DFT results

Al₂TaSr₃O₉ (space group #164), calcium-for-strontium substitution (Ca(Sr)) (site 2 of 2), site fraction 1/9 by r2SCAN => substitution energy 0.2 eV
FeCo2Ni2 (space group R3m), (11-20) surface, 4.9 Å film by MEAM (force field) => surface energy per unit area 2.1 J m⁻²
MoCrY₂CSi₂ (space group #8), (010) surface plane, film thickness 9.3 Å by optPBE-vdW => average DOS within approximately ±0.2 eV of the Fermi level 0.574 states/eV per atom
TlAuS₂ (space group #127) by HSE06 => calculated widest gap in the density of states around EF 0.603 eV, calculated occupied-unoccupied gap 0.603 eV
W2Cr2CN3 (space group P-6m2), neutral C interstitial, 32-atom cell, from the pure elements by HSE06 (remark: doubtful: it includes the strain energy of another functional's geometry) => E_form 3.3 eV
Hf₄SiC₂ (space group #11), neutral hafnium vacancy (V(Hf)) (16-fold site), 28-site supercell, all Δμ = 0 relative to the elemental phases by PBEsol => E_form 4.3 eV
Zn₂SiO₄-II by r2SCAN => a-axis length 7.012 Å, c lattice constant 6.442 Å; vs measured: a = 7.007, c = 6.464 Å (diffraction structure refinement)
Pd₃IrAs₈ (space group #148), silicon-for-arsenic substitution (Si(As)) (next to 1 As and 3 Pd), site fraction 1/16 by r2SCAN => substitution energy 0.5 eV